First-principles data

Ag$_2$CuAsS$_4$ [I$\bar{4}$], $\mathrm{Pb_{Ag}}$ center (site 1 of 2), 1 of 8 replaced / optB88-vdW / calculated largest energy gap near the Fermi level 0.578 eV / calculated highest occupied to lowest unoccupied eigenvalue gap 0.000 eV
CrFCl2 [Immm] / MVS / calculated largest energy gap near the Fermi level 2.071 eV / calculated highest occupied to lowest unoccupied eigenvalue gap 2.071 eV
HfSnGe$_2$O$_8$ [Imm2], neutral $\mathrm{Sn_{Ge}}$ center (site 1 of 2), cell size N$_{atoms}$ = 36 / rev-vdW-DF2 / calculated largest energy gap near the Fermi level 1.762 eV / calculated highest occupied to lowest unoccupied eigenvalue gap 1.762 eV
Si3CGe2 [C2221], Sn substituting for C, 1 in 4 / r2SCANh / calculated largest energy gap near the Fermi level 0.416 eV / calculated highest occupied to lowest unoccupied eigenvalue gap 0.416 eV
Cu6TaNbSe8 [F-43m] / HSE06 / calculated largest energy gap near the Fermi level 2.373 eV / calculated highest occupied to lowest unoccupied eigenvalue gap 2.373 eV
CuV$_2$F$_{12}$, $\mathrm{O_{F}}$ center (site 6 of 6) in a sheet, 2.08% O doping / HSE06 / calculated largest energy gap near the Fermi level 2.307 eV / calculated highest occupied to lowest unoccupied eigenvalue gap 2.307 eV / net spin magnetisation per cell 5 Bohr magnetons / largest on-site spin moment 1.195 Bohr magnetons
TlGaO$_2$ [C2/m], $\mathrm{Ge_{Ga}}$ center, 1 of 6 replaced / LDA / calculated largest energy gap near the Fermi level 1.038 eV / calculated highest occupied to lowest unoccupied eigenvalue gap 0.000 eV
La$_2$MoO$_6$ [I4$_1$/acd], $\mathrm{Cu_{Mo}}$ center, 1 of 4 replaced / HSE06 / calculated largest energy gap near the Fermi level 2.598 eV / calculated highest occupied to lowest unoccupied eigenvalue gap 0.716 eV / net spin magnetisation per cell 1 Bohr magnetons / largest on-site spin moment 0.902 Bohr magnetons; vs experiment: La2MoO6 (I41/acd): optical gap = 3.65 eV (at an unstated temperature, by reflection spectroscopy, on a powder)
α-tin monosulfide [Pnma] / HSE06 / calculated largest energy gap near the Fermi level 1.396 eV / calculated highest occupied to lowest unoccupied eigenvalue gap 1.396 eV; vs experiment: band gap = 1.1 eV (orthorhombic, approximate)
Cd5SSeTe3 [Cm], neutral S-on-Te antisite (site 1 of 3), 30-atom cell / HSE06 / calculated largest energy gap near the Fermi level 1.008 eV / calculated highest occupied to lowest unoccupied eigenvalue gap 1.008 eV
Al$_5$Sb$_3$Te$_3$ [Pmm2], neutral $\mathrm{Te_{Sb}}$ center (site 2 of 2), cell size N$_{atoms}$ = 44 / MGGAC / calculated largest energy gap near the Fermi level 1.527 eV / calculated highest occupied to lowest unoccupied eigenvalue gap 0.000 eV
NaCr$_5$Se$_8$ [C2/m], neutral $\mathrm{V_{Se}}$ center (site 4 of 4), cell size N$_{atoms}$ = 28 / HSE06 / calculated largest energy gap near the Fermi level 0.473 eV / calculated highest occupied to lowest unoccupied eigenvalue gap 0.473 eV / net spin magnetisation per cell 32 Bohr magnetons / largest on-site spin moment 3.619 Bohr magnetons